First-principles data

mBEEF run on Ta2TiB6 in P6/mmm finished: V/N = 9 Å3/atom
PBEsol run on TaWPt6 in P-6m2 finished: V/N = 15 Å3/atom
r²SCAN run on titanium mononitride in P6_3/mmc, #194 finished: V/N = 10 Å3/atom; vs expt.: TiN (Fm-3m): volume 9.51 Å³/atom (diffraction)
BEEF-vdW run on S1 Se3 Te2 Zr3 in P3m1, #156 finished: V/N = 29 Å3/atom
PET-OMAD-S (machine-learned potential) run on Br1 Cl5 Cs2 Zr1 in Cm, #8 finished: V/N = 31 Å3/atom
r²SCAN run on Rh5Pd in P4/mmm finished: V/N = 14 Å3/atom
PBEsol run on magnesium mercury zinc oxide MgHg2Zn3O6 in P3m1, #156 finished: V/N = 13 Å3/atom
r²SCAN run on divanadium carbide in R-3m, #166 finished: V/N = 11 Å3/atom; vs expt.: V2C (Pbcn): volume 10.99 Å³/atom (diffraction)
HSE12+SOC run on HfPdCu intermetallic in P4/nmm, #129 finished: V/N = 16 Å3/atom
r2SCAN+SOC run on SnPb3C2Ge2 in Pmm2, +1.6% biaxial strain in the (001) plane finished: V/N = 24 Å3/atom
r²SCAN run on Y3NiCu2Al3 intermetallic in P-62m, #189 finished: V/N = 19 Å3/atom
r²SCAN run on Ge1 Pt2 Si1 Zr2 in R3m, #160 finished: V/N = 19 Å3/atom
PET-OMat-S+D3(BJ) (machine-learned potential) run on lithium hafnium nitride Li2HfN2 in P-3m1, #164 finished: V/N = 10 Å3/atom
r²SCAN run on CsK4Cl5 in Immm finished: V/N = 34 Å3/atom
PET-OMAD-S (machine-learned potential) run on copper aluminium diselenide in P4_2/m, #84 finished: V/N = 25 Å3/atom; vs expt.: CuAlSe2 (I-42d): volume 21.54 Å³/atom (diffraction)
r²SCAN run on Hg3Zn3S4Se2 in P3m1 (remark: doubtful: two programs disagree under PBEsol) finished: V/N = 24 Å3/atom
PBEsol run on potassium indium hydride K2InH5 in P4/mmm, #123 finished: V/N = 17 Å3/atom
LDA run on CaPdPtGa2 intermetallic in I-4m2, #119 finished: V/N = 18 Å3/atom
LDA run on KTaF6 in R-3 finished: V/N = 22 Å3/atom
PET-OMat-S (machine-learned potential) run on Ge1 Mo1 Si1 in P4/mmm, #123 finished: V/N = 14 Å3/atom
PBEsol run on Al3P2Sb in I-4m2 finished: V/N = 23 Å3/atom
MS2 run on CaMgAgGa in F-43m finished: V/N = 21 Å3/atom
HSE12s run on Nb4Co5Ir3 intermetallic in P2/m, #10 (remark: doubtful) finished: V/N = 15 Å3/atom
MACE-MPA-0 (machine-learned potential) run on CrCu3Te2Se2 in Cmm2 finished: V/N = 25 Å3/atom